DFT results

SOGGA run on B2 RuTi in No. 221, substitutional Er impurity at the Ti site (Er(Ti)), site fraction 1/16 (remark: doubtful: it includes the strain energy of another functional's geometry) finished: substitution energy = 1.75 eV
DFT (PBEsol) run on AgCuPt₃W in No. 139 finished: density of states within about 0.4 eV of the Fermi level = 0.631 states/eV per atom, energy of mixing from WPt3Cu2 and WPt3Ag2 in the P4/mmm structure = 29.33 meV/atom
WC run on Fe₂MgP₂O₈ in No. 1 finished: calculated gap between filled and empty levels = 0.020 eV
r²SCAN-L run on Nb2Mo2WAl in Cm finished: density of states within about 0.4 eV of the Fermi level = 0.823 states/eV per atom
MACE-MPA-0+D3(BJ) (machine-learned potential) run on ZnCd₂S₂Te in No. 156, neutral Te-on-Cd antisite defect (Te(Cd)) (site 1 of 4), vs. pure elements, 36 atoms/cell finished: defect formation energy = 2.37 eV
DFT (r2SCAN) run on Fr₃OI in No. 194 finished: volume = 43.6 Å³ per atom
r²SCAN+rVV10 run on MoWSTe₃ in No. 8, substitutional I impurity at the Te site (I(Te)) (site 1 of 3), site fraction 1/12 finished: lattice constant a = 6.955 Å, lattice constant b = 27.73 Å, lattice constant c = 3.456 Å, mean distance from the doped site to its 3 nearest neighbours = 2.783 Å, change in volume per atom = 0.883 %
r²SCAN+rVV10 run on Cr2NiB2 in Immm, Pt substituting for Ni, 1 in 7 finished: density of states within about 0.4 eV of the Fermi level = 0.603 states/eV per atom
DFT (r2SCAN) run on RhRuSr₂Si₂ in No. 115, neutral Rh-on-Si antisite defect (Rh(Si)), 24-atom supercell finished: density of states within about 0.4 eV of the Fermi level = 0.492 states/eV per atom
DFT (r2SCAN) run on ZrNbGe2Sb2 in P4mm, neutral Zr-on-Ge antisite, 24-atom cell finished: density of states within about 0.4 eV of the Fermi level = 0.362 states/eV per atom
hybrid DFT (HSE06) run on Sn₂Ge₂Se₃Te in No. 6, substitutional Bi impurity at the Te site (Bi(Te)) (3-fold site), site fraction 1/4 finished: calculated widest gap near the Fermi level = 0.719 eV, calculated gap between filled and empty levels = 0.000 eV
hybrid DFT (HSE06) run on antiperovskite PdCo₃N finished: density of states within about 0.4 eV of the Fermi level = 0.163 states/eV per atom, spin polarisation near the Fermi level = -69.79 %, largest spin moment on one atom = 2.032 μB [measured: PdCo3N (Pm-3m): ordered moment 1.2 μB (film, for Co, magnetometry)]